{"compound": "monoclinic BiLa6SbO6", "space_group": "Cm", "method": "r²SCAN", "V/N [Å³/atom]": 22.3}
{"compound": "monoclinic CGeSi3", "space_group": "C2/m", "method": "MACE-MPA-0 (machine-learned potential)", "bulk modulus K [GPa]": 82}
{"compound": "monoclinic Be3Pb3S2Se4", "space_group": "Cm", "system": "uniaxially strained by +1.5% along [010]", "method": "DD-r2SCANH", "optical absorption threshold at 10 per micron [eV]": 2.686, "reflectance (589 nm) [%]": 25.29, "index of refraction at 589 nm": 3.023, "k at 589 nm": 0.016, "index of refraction at 193 nm": 2.086, "k at 193 nm": 2.047}
{"compound": "Sc2AsSb", "space_group": "P4/mmm", "method": "r²SCAN", "density ρ [g cm⁻³]": 5.142, "average nearest-neighbor distance [angstrom]": 2.849, "cell parameter a [angstrom]": 4.029, "c lattice constant [angstrom]": 5.703, "d_min(Sc–any atom) [angstrom]": 2.849}
{"compound": "CH7In3O", "space_group": "P-1", "method": "r2SCAN+D3(BJ)", "V/N [Å³/atom]": 15.7}
{"compound": "monoclinic C4OS5", "space_group": "Pc", "system": "at 2 gigapascals", "method": "PET-MAD-S 1.6+D3(BJ) (machine-learned potential)", "V/N [Å³/atom]": 16.1, "measured": "C4OS5 (Pc) at ambient pressure: volume = 18.66 Å³/atom (294 K, diffraction)"}
{"compound": "rhombohedral GaCu2PtSc4", "space_group": "R-3m", "method": "r2SCAN+rVV10", "V/N [Å³/atom]": 17.4}
{"compound": "orthorhombic AlNi", "space_group": "Pmmn", "method": "SevenNet-0 (machine-learned potential)", "energy relative to the CsCl-type phase [meV/atom]": 24.97}